the (11-20) wurtzite silicon carbide surface (d_slab = 9.2 Å, hydrogen termination) was studied in BLYP+D3, where its EA equals 1.8 eV. The (311) surface of cubic SrF2 (Fm-3m) (8.8 Å film) was studied in r²SCAN+D3(BJ)-ATM, where its EA equals 1.0 eV. Within DFT (PBEsol), the (100) manganese aluminum boride MAB phase surface (5.7 Å thick film) is found to have a specific surface energy of 3.5 J/m². the (11-20) rhombohedral InGa2Al2P5 surface (R3m) (5.9 Å thick film) was studied in vdW-DF2 (remark: doubtful: it includes the strain energy of another functional's geometry), where its specific surface energy equals 0.8 J/m². Within MACE-MPA-0 (machine-learned potential), Li4C2SO5 (C2) is found to have a formation enthalpy of -1.8 eV atom⁻¹. Bi2O2Se (I4/mmm) was studied in SevenNet-0 (machine-learned potential), where its formation enthalpy equals -1.0 eV atom⁻¹. In experiments on it, the formation enthalpy is -438 kJ/mol (give or take 0.035, at 298 K, from decomposition pressures). monoclinic ZnAg5Sb2 (Cm) (dopant pair: middle) was studied in PET-OMat-S (machine-learned potential), where its binding energy Eb of the defect pair (negative for attraction) equals -0.088 eV. the (001) D0a Cu3Al surface (13.7 Å thick film) was studied in r2SCAN meta-GGA (remark: doubtful: it includes the strain energy of another functional's geometry), where its specific surface energy equals 1.4 J/m².